HSE03 predicts that sulfur-site phosphorus (site 3 of 3) in hexagonal TaMo3S6Se2 [P-6m2] (1/18 substitution) has a density of states N(E) averaged over approximately E_F ± 0.4 eV of 0.241 states/eV per atom.
r2SCAN+rVV10 gives a sheet of GeBiGaTe4 [R3m] (1 layer) (remark: doubtful) a conduction band minimum below the vacuum level of 4.80 eV.
DFT-r2SCAN predicts that a neutral V vacancy (8-fold site) in V6Mo5Ir [Immm] (24-atom cell, from the pure elements) has an energy of formation of 3.83 eV.
DFT-HSE06 gives orthorhombic AgHgSI [Pmma] a unit cell dimension a of 10.43 Å, a lattice parameter b of 4.668 Å, a c of 10.02 Å, a D_calc of 6.365 g/cc, a mean distance to the closest neighbouring atom of 2.585 Å and an avg. distance from I to its 2 NNs of 2.973 Å. Measurements on it find a = 10.159, b = 4.648, c = 9.849 Å (on the paper's own axes). Measurements on AgHgSI (low-temperature orthorhombic) find a density of 6.68 g/cm³ (X-ray density).